AgCu2PS4 (Pmn21, No. 31) by HLE17 -> calculated widest band gap in the vicinity of the Fermi level 1.857 eV, calculated electronic gap between occupied and empty levels 1.857 eV
Mg2NF (I41/amd), P substituting for N, 1 in 10 by r²SCANh -> calculated widest band gap in the vicinity of the Fermi level 3.303 eV, calculated electronic gap between occupied and empty levels 3.303 eV
fergusonite YTaO4 (C2/c, No. 15) by TASK -> calculated widest band gap in the vicinity of the Fermi level 5.288 eV, calculated electronic gap between occupied and empty levels 5.288 eV; vs experiment: band gap = 5.0 eV (transmittance)
Ruddlesden–Popper Sr3Ti2O7 (I4/mmm, No. 139), magnesium atom occupying a titanium lattice site (Mg_Ti), 1 of 8 replaced by DFT-HSE06 -> calculated widest band gap in the vicinity of the Fermi level 2.315 eV, calculated electronic gap between occupied and empty levels 1.053 eV, cell spin magnetic moment 2 μ_B, maximum site-projected spin moment 0.465 μ_B; vs experiment: undoped Sr3Ti2O7 (layered perovskite, I4/mmm): band gap = 3.2 eV
MgSnP2O8 (C2/m), Ga substituting for Sn, 1 in 4 by HSEsol -> calculated widest band gap in the vicinity of the Fermi level 4.580 eV, calculated electronic gap between occupied and empty levels 0.000 eV, cell spin magnetic moment 1 μ_B, maximum site-projected spin moment 0.100 μ_B
KTl4Br5 (Immm, No. 71) by DFT-r2SCAN -> calculated widest band gap in the vicinity of the Fermi level 2.851 eV, calculated electronic gap between occupied and empty levels 2.851 eV
BaHfAs2O8 (P-3, No. 147), antimony atom occupying an arsenic lattice site (Sb_As), 1 of 6 replaced by WC -> calculated widest band gap in the vicinity of the Fermi level 3.485 eV, calculated electronic gap between occupied and empty levels 3.485 eV
InGa6P7 (P1, No. 1), neutral gallium vacancy defect (v_Ga) (site 2 of 3), calculated in a cell of 28 atoms by DFT-r2SCAN (remark: doubtful: the moment doesn't fit the electron count, so bands are partly filled on this k-mesh) -> calculated widest band gap in the vicinity of the Fermi level 1.272 eV, calculated electronic gap between occupied and empty levels 0.000 eV
Cu2CdSiS4 (Pmn21, No. 31) by HISS -> calculated widest band gap in the vicinity of the Fermi level 2.899 eV, calculated electronic gap between occupied and empty levels 2.899 eV; vs experiment: band gap = 2.45 eV (wurtz-stannite, 300 K, indirect)
tetragonal AgInS2, arsenic atom occupying a silver lattice site (As_Ag), 1 of 8 replaced by DFT-HSE06 -> calculated widest band gap in the vicinity of the Fermi level 0.726 eV, calculated electronic gap between occupied and empty levels 0.607 eV; vs experiment: undoped AgInS2 (chalcopyrite, I-42d): band gap = 1.87 eV (300 K)
LiCu3TiTe4 (P-43m, No. 215) by HISS -> calculated widest band gap in the vicinity of the Fermi level 1.901 eV, calculated electronic gap between occupied and empty levels 1.901 eV; vs experiment: band gap = 1.34 eV (powder, diffuse reflectance)
Mg2Cd2HgTe5 (C2, No. 5), neutral magnesium vacancy defect (v_Mg), calculated in a cell of 30 atoms by AK13 -> calculated widest band gap in the vicinity of the Fermi level 2.099 eV, calculated electronic gap between occupied and empty levels 0.000 eV
alpha-As2Te3 (C2/m, No. 12), lead atom occupying a tellurium lattice site (Pb_Te) (site 3 of 3), 1 of 18 replaced by DFT (LDA) -> calculated widest band gap in the vicinity of the Fermi level 0.297 eV, calculated electronic gap between occupied and empty levels 0.297 eV; vs experiment: undoped As2Te3 (monoclinic, C2/m): band gap = 1.0 eV (0 K)
MoTe2, atomically thin sheet by DFT-HSE06 -> calculated widest band gap in the vicinity of the Fermi level 1.533 eV, calculated electronic gap between occupied and empty levels 1.533 eV
LiNbO2 (P63/mmc, No. 194) by LAK -> calculated widest band gap in the vicinity of the Fermi level 1.891 eV, calculated electronic gap between occupied and empty levels 1.891 eV
Cu2HgSiSe2Te2 (C2, No. 5), sulfur atom occupying a tellurium lattice site (S_Te), 1 of 8 replaced by DFT-HSE06 -> calculated widest band gap in the vicinity of the Fermi level 0.872 eV, calculated electronic gap between occupied and empty levels 0.872 eV
Sr2SiS4 (Ama2, No. 40), neutral sulfur vacancy defect (v_S) (5-fold site), calculated in a cell of 28 atoms by mBJ -> calculated widest band gap in the vicinity of the Fermi level 3.123 eV, calculated electronic gap between occupied and empty levels 3.123 eV; vs experiment: Sr2SiS4 (P21/m): optical gap = 4.35 eV (roughly, the onset of absorption, at an unstated temperature, by diffuse reflectance, on a powder)
Ga4Al2PAs5 (R3, No. 146), selenium atom occupying an arsenic lattice site (Se_As) (site 2 of 3), 1 of 20 replaced by PBEsol+D3(BJ) -> calculated widest band gap in the vicinity of the Fermi level 0.722 eV, calculated electronic gap between occupied and empty levels 0.000 eV
Cd2HgZnTe4 (P-42m), neutral Te interstitial, 32-atom cell by r²SCAN+rVV10 -> calculated widest band gap in the vicinity of the Fermi level 0.655 eV, calculated electronic gap between occupied and empty levels 0.655 eV
Sr2NbN3 (C2/c, No. 15) by DFT-PBEsol -> calculated widest band gap in the vicinity of the Fermi level 2.274 eV, calculated electronic gap between occupied and empty levels 2.274 eV
rhombohedral ScCuO2, niobium atom occupying a scandium lattice site (Nb_Sc), 1 of 7 replaced by mBJ -> calculated widest band gap in the vicinity of the Fermi level 0.826 eV, calculated electronic gap between occupied and empty levels 0.000 eV; vs experiment: undoped ScCuO2 (3-layer polytype, R-3m): optical gap = 3.88 eV (powder, UV-vis absorption spectra)
Sn2SSe (R3m), neutral Sn vacancy (next to 3 S), 28-atom cell by DFT-HSE06 -> calculated widest band gap in the vicinity of the Fermi level 0.698 eV, calculated electronic gap between occupied and empty levels 0.000 eV
karrooite (MgTi2O5) (Cmcm, No. 63) by r²SCAN+rVV10 -> calculated widest band gap in the vicinity of the Fermi level 3.269 eV, calculated electronic gap between occupied and empty levels 3.269 eV; vs experiment: band gap = 3.4 eV (pseudobrookite)
HfSnS4 (C2/m), neutral S interstitial, 36-atom cell by DD-r²SCANH+SOC -> calculated widest band gap in the vicinity of the Fermi level 1.651 eV, calculated electronic gap between occupied and empty levels 1.651 eV